First-principles data

Crystal, Symmetry, Case, Functional, Remark, Result, lab value
wurtzite tin carbide, -, -, PBE, without LO-TO splitting, highest phonon wavenumber at q = 0 (without LO–TO splitting) 614 cm-1, -
SiO2, Pccn, +2% biaxial strain in the (100) plane, optB88-vdW, -, total energy per atom referenced to zero strain 6.061 meV atom⁻¹; half-trace of the in-plane stress tensor (compression negative) 3.561 GPa, -
NbWO5, I4mm, on the lattice of TiWO5, r2SCAN, -, calculated band-gap energy 0.00 eV, -
ZrTiN2, P-6m2, "+1.5% (0001) biaxial strain, out-of-plane dimension fixed", PET-OMAD-S (machine-learned potential), without LO-TO splitting, highest phonon wavenumber at q = 0 (without LO–TO splitting) 657 cm-1, -
TlAlPAs, Pmm2, -, r2SCAN, -, E_form -0.26 eV per atom, -
GdCoNi4, Cmmm, "ε_[100] = +0.5%, uniaxial", PBEsol, -, density of electronic states g(E) within roughly 0.2 eV on either side of the Fermi level 1.204 states/eV per atom; near-E_F spin polarization -53.54 %; maximum local spin moment 6.718 Bohr magnetons; total energy per atom referenced to zero strain 0.190 meV atom⁻¹; σ_uniaxial (tensile > 0) 0.902 GPa, -
zinc-blende CdTe, F-43m, -, PET-OMat-S+D3(BJ) (machine-learned potential), -, atomic volume 34.7 Å3/atom, volume = 34.01 Å³/atom (diffraction)
WMoCuAl5, P4/mmm, -, EAM (force field), -, atomic volume 16.1 Å3/atom, -
GeSiC2, P-6m2, -, rev-vdW-DF2, without LO-TO splitting, highest phonon wavenumber at q = 0 (without LO–TO splitting) 910 cm-1, -
CoPt3Ni2Cu6, Pmm2, -, PET-OMat-S (machine-learned potential), -, E_form -0.05 eV per atom, -
KLaIrO4, I4mm, +1.5% biaxial strain in the (110) plane, PBEsol, -, strain component in the direction normal to (110) -1.406 %, -
HfS3 (hafnium trisulfide), -, "sheet, isotropic in-plane strain of +2.4%", PBEsol, -, calculated lowest direct band-gap energy E_dir 1.137 eV, -
InGa3PAs3, Pm, "-2.25% strain along [010], no Poisson relaxation", PBE0@PBE, -, calculated band-gap energy 1.67 eV, -
GeSSe, -, "sheet, isotropic in-plane strain of +0.8%", PBE, doubtful, electron affinity 5.70 eV, -
Sn3Si7, R3m, -, PBEsol, -, E_form 0.14 eV per atom, -
PdWS4, Imma, -, PBE, doubtful: it includes the strain energy of another functional's geometry, E_form -0.27 eV per atom, -
PbSnSSe, R3m, -, vdW-DF-cx, -, atomic volume 26.9 Å3/atom, -
SnSSe, -, "sheet, isotropic in-plane strain of +1%", PBEsol, -, electron affinity 5.38 eV, -
Hf2ZrC3, P21/m, -, PBE, -, density of electronic states g(E) within roughly 0.4 eV on either side of the Fermi level 0.146 states/eV per atom, -
AuAgZn2, Fm-3m, -, PBE, -, calculated band-gap energy 0.00 eV, -
antiperovskite Fe3PdN, -, -2.4% isotropic strain within the (001) plane, PBE, doubtful, total energy per atom referenced to zero strain 15.35 meV atom⁻¹, -
ZrVSi2, Pmmm, in the unit cell of ZrHfSi2, PBE, -, density of electronic states g(E) within roughly 0.2 eV on either side of the Fermi level 0.812 states/eV per atom; near-E_F spin polarization 14.58 %; maximum local spin moment 0.445 Bohr magnetons, -
BaSnZr2O6, Amm2, -, MACE-MPA-0 (machine-learned potential), -, atomic volume 15.3 Å3/atom, -
TiVO4, P21/c, +1.5% isotropic strain within the (001) plane, LDA, -, atomic volume 9.9 Å3/atom, -